First-principles data

Within r2SCAN+rVV10 with HSE06 band edges, N incorporated on the Se sublattice (NSe) in ordered CdSe₀.₂S₀.₈ [R3m] (in the growth environment that most promotes this defect) (remark: further charges may be stable) is found to have an E_f(q = +1, EF = E_VBM) of 3.99 eV, an E_f(q = 0, EF = E_VBM) of 3.02 eV and an E_f(q = -1, EF = E_VBM) of 3.58 eV. Within r2SCAN with HSE06 band edges, Mn incorporated on the Rh sublattice (MnRh) in rhodium(III) oxide(II) (remark: further charges may be stable) is found to have a charge-state transition level (0/1-) referenced to the VBM of 1.81 eV and a charge-state transition level (0/1-) under the CBM of 0.73 eV. Within r2SCAN with HSE06 band edges, N incorporated on the S sublattice (NS) in AGGS [I4̄] is found to have a full width at half maximum of the emission band at room temperature for electron capture at charge 0 of 0.35 eV. N incorporated on the O sublattice (NO) in scandium indium oxide ScInO₃ [R3̄] was studied in r2SCAN with HSE06 band edges (remark: further charges may be stable), where its charge-state transition level (3+/0) referenced to the VBM equals 1.52 eV, its charge-state transition level (3+/0) under the CBM equals 3.35 eV, its charge-state transition level (0/1-) referenced to the VBM equals 2.33 eV and its charge-state transition level (0/1-) under the CBM equals 2.55 eV. A (010)-oriented surface of barium manganese scandium sulfide Ba₂MnScS₅ [Cmc2₁] (top layer S, then S and Mn, from the bulk band edges) was studied in r2SCAN+rVV10, where its E_vac − E_VBM equals 5.3 eV. Within DFT (r2SCAN), a (010)-oriented surface of Ca-Zn-Al compound Ca₂ZnAl₃ [Cm] (top layer Ca₂ZnAl₃, then Ca₂ZnAl₃) is found to have a specific surface energy of 1.1 J/m^2. A Se vacancy (VSe) in 4H-gallium selenide (2b site (1/3, 2/3, 0.61)) was studied in r2SCAN+rVV10 with HSE06 band edges, where its no. of unpaired e⁻ (charge 0) equals 0.00, its no. of unpaired e⁻ (charge -1) equals 1 and its no. of unpaired e⁻ (charge -2) equals 0.00. Within DFT (r2SCAN), a (101̄1)-oriented surface of sodium erbium selenide NaErSe₂ [R3̄m] (top layer half a layer of Na, then Se, from the bulk band edges) (remark: 4f levels left out) is found to have an E_vac − E_CBM of 2.9 eV. Within DFT (r2SCAN), stannite-type CFTSe is found to have a calculated min. direct gap of 0.42 eV and a calculated band gap in the presence of spin-orbit coupling of 0.30 eV. When Cu2FeSnSe4 (I-42m) is measured, the band gap is 1.16 eV (nanostructure, UV-vis absorption). When Cu2FeSnSe4 (stannite, I-42m) is measured, the optical gap is 1.05 eV (approximate, film grown at 350 C, UV-visible spectrophotometry). Within r2SCAN+rVV10, a (100)-oriented ordered MgTe₀.₂Se₀.₈ surface [I4̄m2] (top layer Mg₅TeSe₄, then Mg₅TeSe₄) is found to have a filled surface-state level above Ev of 0.20 eV and a tensile surface stress τ averaged over in-plane directions of 0.1 N/m. A (111)-oriented surface of indium chromium selenide InCr₂Se₄ [Fd3̄m] (top layer Cr, then In and, on the other side, top layer In, then 3 Se) was studied in DFT (r2SCAN), where its avg. surface energy γs equals 0.46 J/m^2 and its average of the principal surface stresses (mean of both faces, tension positive) equals 0.8 N/m. a (101̄1)-oriented double perovskite MgLa₂GeO₆ surface (top layer half a layer of Mg, then O, from the bulk band edges) was studied in hybrid DFT (HSE06), where its E_vac − E_CBM equals -1.2 eV. Within r2SCAN+rVV10 with HSE06 band edges, a Zr vacancy (VZr) in scandium indium zirconium selenide Sc₃In₃ZrSe₈ [R3̄m] (in the growth environment that most promotes this defect) (remark: further charges may be stable) is found to have an E_f(q = 0, EF = E_VBM) of 2.10 eV, an E_f(q = -1, EF = E_VBM) of 2.10 eV, an E_f(q = -2, EF = E_VBM) of 2.12 eV, an E_f(q = -3, EF = E_VBM) of 2.15 eV and an E_f(q = -4, EF = E_VBM) of 2.21 eV. The (010) surface of Ba2AgSi3 [Fddd] (ending in Ag (out of AgSi2) over Si, 2 Si (out of AgSi2), 4 Ba, AgSi2, Si, Si, AgSi2 and 4 Ba) was studied in DFT (r2SCAN), where its specific surface energy equals 0.9 J/m^2. A (100)-oriented surface of Ce-Pd-Ga compound CePd₂Ga₂ [P4/nmm] (top layer CePd₂Ga₂, then CePd₂Ga₂) was studied in DFT (r2SCAN), where its vertical relaxation of surface cerium (negative towards the centre of the slab) equals -0.29 angstrom and its vertical relaxation of surface gallium (negative towards the centre of the slab) equals 0.06 angstrom. Within r2SCAN with HSE06 band edges, a Ti vacancy (VTi) in magnesium titanium nitride MgTiN₂ [R3̄m] (remark: By its imaginary polar vibration the perfect crystal would distort at 0 K, and these numbers are for the undistorted form) is found to have an E_ZPL (hole capture, initial charge +1) of 0.92 eV, a Franck–Condon relaxation energy on hole trapping by the +1 charge state of 0.63 eV, a mean energy of the phonons coupled to hole capture by a centre of charge +1 of 79 meV, a lower limit on the Huang–Rhys factor for hole capture by a center of charge +1 of 8.0 and a crossing-point barrier for nonradiative multiphonon hole capture by the center in charge state +1 of 0.03 eV.